Calculated properties

## Y5Hf3N8 (R-3m, No. 166)
r²SCAN results
incompressibility: 209 GPa

## Fe2GeO5 (P-1, No. 2)
r2SCAN+U results
shear elastic modulus: 75 GPa
Young's modulus E: 191 GPa

## YMgIn (P6_3/mmc, No. 194)
r2SCAN with the coupling to phonons results
electronic heat capacity coefficient calculated with r2SCAN, after any correction for spin-orbit interaction: 1.42 mJ/(mol K²)

## CaNd6Se8(100) surface (Fm-3m, No. 225)
r²SCAN results
surface energy per unit area: 0.52 J m⁻²

## CuHgInTe3 (Cm, No. 8)
r2SCAN with independent particles and HSE06's gap, at long wavelengths results
zero-frequency birefringence at the independent-particle level: 0.146
independent-particle refractive index in the long-wavelength limit: 3.29

## CaMg2Au4 (I4/mmm, No. 139)
r²SCAN results
net spin moment: 0.00 μB/atom

## MgV2O5 (Cmcm, No. 63)
r²SCAN results
shear elastic modulus: 41 GPa
Young's modulus E: 110 GPa

## chalcopyrite AgGaTe2, temperature: 900, bands: hse06, doping: 19
r2SCAN's bands fitted to HSE06's (with spin-orbit coupling) results
bandgap of the input band structure (HSE06 with spin-orbit coupling, negative if the bands overlap): 0.99 eV

## La6MoO12 (R-3), (3-1-21) surface
r²SCAN results
surface energy per unit area: 0.65 J m⁻²

## Sr4Cu2O7 (Cmmm, No. 65)
r2SCAN+U results
average volume per atom: 16.5 Å3/atom

## ordered Hf0.5Zr0.5N (R-3m, No. 166)
r²SCAN results
electrical resistivity due to phonon scattering at 300 K in the direction of highest conductivity, calculated with r²SCAN: 17.71 micro-ohm cm
resistivity anisotropy ρ_max/ρ_min (r2SCAN): 1.22
r2SCAN electron-phonon resistivity at 77 K in the Ziman approximation: 2.25 micro-ohm cm
r2SCAN relative temperature coefficient of the electron-phonon resistivity, d(ln ρ)/dT, at 300 K: 0.409 % per K
Drude momentum relaxation time at T = 300 K calculated with r²SCAN: 4.2 fs
ħω_p (r²SCAN): 7.88 eV

## Mn3Pt (P6_3/mmc, No. 194)
r2SCAN, for the best-conducting or the mean polarisation results
remark: above a zero of ε1 at 1.11 eV that is too damped to count
energy ħω_pl of the lowest plasma resonance (highest-conductivity or mean polarisation): 11.17 eV

## RbCu5V3O13 (P-1, No. 2)
r2SCAN+U results
shear elastic modulus: 36 GPa
Young's modulus E: 95 GPa

## AlTi3N2 MAX phase
r2SCAN, from the Fermi surface results
mean plasma energy ħω_p: 2.69 eV

## LiBaB3S6 (Cc), (010) surface
r2SCAN+rVV10 results
surface energy per unit area: 0.67 J m⁻²

## C15 MgZn2 (Fd-3m, No. 227)
r²SCAN results
net spin moment: 0.00 μB/atom

## ThNbSi3(10-12) surface (P6_3/mmc, No. 194)
r²SCAN results
surface energy per unit area: 1.57 J m⁻²

## Rb3Ga2As2 (Immm, No. 71)
LDA results
heat of formation: -0.42 eV per atom

## ScInTe3 (Cmc21)
r2SCAN+rVV10 results
smallest energy separation to the next band among states near the valence band maximum: 0.01 eV
smallest principal effective mass of holes: 0.41 m₀
m_h* along the heaviest direction: 0.77 m₀
magnitude of the exchange splitting of the valence band edge: 0.00 eV
energy separation between the highest and second-highest valence bands at the VBM k-point: 0.05 eV

## Li2SrMg2(01-15) surface (R-3m, No. 166)
r²SCAN results
surface energy per unit area: 0.54 J m⁻²

## Y3ZrN4 (Cmmm)
r²SCAN results
calculated bandgap: 0.00 eV

## full-Heusler ScPd2Sn
r²SCAN results
average volume per atom: 17.6 Å3/atom
experiment: volume 17.19 Å³/atom (diffraction)

## Tm2Co3Ga9 (Cmcm)
r²SCAN results
calculated density: 8.97 g/cm^3
decomposition energy ΔE_d (compound minus competing phases): -7 meV/atom
N(E_F): 0.34 per eV per atom

## Sr4AsI5 (C2/m, No. 12)
HSE results
average volume per atom: 43.0 Å3/atom

## BaW4O12 (Im-3m, No. 229)
r²SCAN results
calculated density: 7.68 g/cm^3
decomposition energy ΔE_d (compound minus competing phases): 50 meV/atom
atomisation energy per atom: 6.45 eV per atom
N(E_F): 0.16 per eV per atom

## TmCu3S3 (R-3)
HSE results
average volume per atom: 17.5 Å3/atom

## Y4Ga2O (P21/m), (011) surface
GGA-PBEsol results
surface energy per unit area: 1.11 J m⁻²

## Ta3GaC2 (P6_3/mmc, No. 194)
r²SCAN results
hyperbolic bandwidth: 0.00 eV
C*_ab: 6
CIELAB L*: 84
CIE a*: -4
b* (yellowness/blueness): 4
smallest eigenvalue of the plasma frequency tensor: 1.63 eV

## Ba3RhZn2 (Cmcm, No. 63)
r²SCAN results
incompressibility: 18 GPa

## NaNbO2 (P6_3/mmc, No. 194)
DD-r2SCANH with spin-orbit coupling results
DD-r2SCANH minimum direct gap minus fundamental gap: 0.07 eV

## MgCo2O4 (Fd-3m)
r²SCAN results
shear elastic modulus: 84 GPa
Young's modulus E: 222 GPa

## Ca5Ge2Bi (I4/mcm, No. 140)
r²SCAN results
remark: the magnetic order is undecided
net spin moment: 0.12 μB/atom